Calculations on the (112̄0) surface plane of BeGeAs₂ (No. 160) (t_film = 7.7 Å) with PBE yield an ionization potential of 4.99 eV.

Calculations on a cadmium-for-gallium substitution (next to 1 Ga, 2 Se and 1 Te) in Ga₃Te₂Se (No. 12) (1 out of 18) with PBE yield a calculated widest gap near the Fermi level of 0.755 eV and a calculated gap between filled and empty levels of 0.000 eV. In the lab, Ga3Te2Se (alloy, C2/m) shows a band gap of 1.78 eV (nanostructure, room-temperature photoluminescence).

With PBE+D4, we obtain for the (110) surface of CuGaAl (F-43m) (8.1 Å film) (remark: doubtful: it includes the strain energy of another functional's geometry) a surface energy of 1.50 J/m².

Calculations on LaYGeI₂ (No. 160) with MACE-MPA-0+D3(BJ) (machine-learned potential) (remark: without LO-TO splitting) yield a highest zone-center phonon frequency of 197 cm⁻¹.